Computed values

hafnium zirconate (Pmmn); PBE (remark: doubtful); reciprocal of the direction-averaged inverse hole effective mass 1.273 m_e
W3MoS8 (Pmm2), -1% biaxial strain in the (010) plane; GFN1-xTB (tight binding); reciprocal of the direction-averaged inverse hole effective mass 0.782 m_e; strain energy 2.447 meV per atom; half-trace of the in-plane stress tensor (compression negative) -2.334 GPa
LuPb2TaO6 (P4/mmm); PBEsol (remark: doubtful); reciprocal of the direction-averaged inverse hole effective mass 0.805 m_e
LiAlSbNbO6 (Pm); vdW-DF-cx (remark: doubtful); reciprocal of the direction-averaged inverse hole effective mass 2.675 m_e
Sc3InN4 (C2/m), +0.75% uniaxial strain along [001]; PBE; reciprocal of the direction-averaged inverse hole effective mass 0.504 m_e; strain energy 0.697 meV per atom; uniaxial stress (+ tensile, − compressive) 2.510 GPa
Li2TaSbO6 (R-3); WC; reciprocal of the direction-averaged inverse hole effective mass 2.048 m_e
BiSbTe3, 2D slab; r2SCAN (remark: doubtful); reciprocal of the direction-averaged inverse hole effective mass 0.577 m_e
γ-cuprous iodide; PBE; reciprocal of the direction-averaged inverse hole effective mass 0.411 m_e; vs measured: hole mass = 1.4 m_e (from emission band temperature shift, exciton-electron collision emission)
ZnAl2ZrN4 (Pm); PBEsol (remark: doubtful); reciprocal of the direction-averaged inverse hole effective mass 2.237 m_e
15R-SiC (R3m), +0.75% shear strain between [0001] and [11-20]; GFN1-xTB (tight binding); reciprocal of the direction-averaged inverse hole effective mass 0.917 m_e; vs measured: unstrained SiC (α, P63mc): hole mass = 1 m_e (weighted average)
BrF3 (Cmc21), +0.5% biaxial strain in the (001) plane; PBE+D3; reciprocal of the direction-averaged inverse hole effective mass 2.116 m_e
K3RbNa4Se4 (P-43m); PBEsol (remark: doubtful); reciprocal of the direction-averaged inverse hole effective mass 6.313 m_e
ScCu2InO4 (P2/m), uniaxially strained by -1.5% along [100]; PBEsol (remark: doubtful); reciprocal of the direction-averaged inverse hole effective mass 3.007 m_e
InAlN2 (P3m1); LDA; reciprocal of the direction-averaged inverse hole effective mass 0.448 m_e
SiH (P-3m1), -3% biaxial strain in the (0001) plane, other dimensions held; LDA; reciprocal of the direction-averaged inverse hole effective mass 0.288 m_e; strain energy 15.62 meV per atom; half-trace of the in-plane stress tensor (compression negative) -5.359 GPa
Zn2Cd2HgSe5 (P3m1); RPBE (remark: doubtful: the gap is so narrow that the bands may be inverted); reciprocal of the direction-averaged inverse hole effective mass 0.167 m_e
Mg2SnGeO6 (R3); PBE (remark: doubtful); reciprocal of the direction-averaged inverse hole effective mass 2.266 m_e
MgSnS2 (P4mm); r2SCAN (remark: doubtful); reciprocal of the direction-averaged inverse hole effective mass 0.735 m_e
CdSnO2 (P2_1/m); PBE+D3(BJ); reciprocal of the direction-averaged inverse hole effective mass 0.892 m_e
Pb2AlNbO6 (P4/mmm); PBE; reciprocal of the direction-averaged inverse hole effective mass 0.482 m_e
cubic PbHfO3 (Pm-3m); rSCAN (remark: doubtful); reciprocal of the direction-averaged inverse hole effective mass 1.614 m_e
C5Si (P3m1); r2SCAN; reciprocal of the direction-averaged inverse hole effective mass 0.498 m_e
SrAl2HfO6 (R32); LDA (remark: doubtful); reciprocal of the direction-averaged inverse hole effective mass 1.053 m_e
LaScSi2O7 (C2), at a pressure of 4 GPa; PBE (remark: doubtful); reciprocal of the direction-averaged inverse hole effective mass 1.930 m_e
YGaN2 (R-3m); PBEsol; reciprocal of the direction-averaged inverse hole effective mass 0.668 m_e; Hill-averaged shear modulus GH 46.29 GPa; Hill-averaged Young's modulus 128.3 GPa; stiffness matrix element C11 320.3 GPa; stiffness matrix element C12 146.4 GPa
alpha-caesium lead bromide, at a pressure of 4.5 GPa; revPBE+SOC (remark: doubtful: the gap is so narrow that the bands may be inverted); reciprocal of the direction-averaged inverse hole effective mass 0.045 m_e; vs measured: CsPbBr3 (Pnma) at ambient pressure: hole mass = 0.26 m_e (angle-resolved photoelectron spectroscopy)
SnSi5C6 (P3m1), +0.75% biaxial strain in the (0001) plane; PBE; reciprocal of the direction-averaged inverse hole effective mass 0.620 m_e; strain energy 1.930 meV per atom; half-trace of the in-plane stress tensor (compression negative) 3.644 GPa
MgCaO2 (R-3m); PBE+D3; reciprocal of the direction-averaged inverse hole effective mass 0.898 m_e
ZrPtS4 (C2/m), uniaxially strained by -1.6% along [001]; SCAN; reciprocal of the direction-averaged inverse hole effective mass 0.699 m_e
LiAgTaNbO6 (R3), +2% uniaxial strain along [1-100], other dimensions held; PBE (remark: doubtful); reciprocal of the direction-averaged inverse hole effective mass 1.831 m_e
3R-MoSe2 (R3m), -1.5% biaxial strain in the (0001) plane; LDA; reciprocal of the direction-averaged inverse hole effective mass 1.058 m_e; strain energy 6.619 meV per atom; half-trace of the in-plane stress tensor (compression negative) -3.628 GPa; vs measured: MoSe2 (P63/mmc): hole mass = 0.6 m_e (monolayer, 80 K, micro-ARPES)
Li3NbS4 (P-43m), (001) plane strained biaxially by +2.25%, remaining dimensions unchanged; optB88-vdW (remark: doubtful); reciprocal of the direction-averaged inverse hole effective mass 2.068 m_e